At the r2SCAN meta-GGA level, Ta₃NpTl₂O₁₂ (space group R3̄m, rhombohedral) shows a calculated band gap of 0.90 eV.
According to r2SCAN meta-GGA, BiSn₄In (space group C2/m, monoclinic) has a calculated band gap of 0.00 eV.
According to HSE06 hybrid DFT, VLi₂NaS₄ (space group I4̄2m, tetragonal) has a calculated band gap of 2.41 eV.
According to HSE06 hybrid DFT, Y5AsSe5 (space group C2/m) has a calculated band gap of 0.00 eV.
According to HSE06 hybrid DFT, TbRbTe₂ (space group R3̄m, rhombohedral) (remark: 4f levels left out) has a calculated band gap of 1.93 eV.
According to HSE06 hybrid DFT, CaSnH₁₂P₆O₁₂ (space group R3̄, rhombohedral) has a calculated band gap of 6.11 eV.
According to HSE06 hybrid DFT, Cs₄As₂O₅ (space group Cm, monoclinic) has a calculated band gap of 3.88 eV.
Experiment gives SbSI (Pnma) a band gap of 1.88 eV. At the HSE06 hybrid DFT level, SbSI (space group Pnma, orthorhombic) shows a calculated band gap of 2.07 eV.
At the HSE06 hybrid DFT level, NiLuRbO₃ (space group Cmcm, orthorhombic) shows a calculated band gap of 3.46 eV.
At the HSE06 hybrid DFT level, RaPdTeO6 (space group P312) shows a calculated band gap of 3.28 eV.
At the HSE06 hybrid DFT level, Ba₄As₂P (space group I4̄2d, tetragonal) shows a calculated band gap of 0.00 eV.
According to HSE06 hybrid DFT, TaScMg₂N₄ (space group P2/m, monoclinic) has a calculated band gap of 1.38 eV.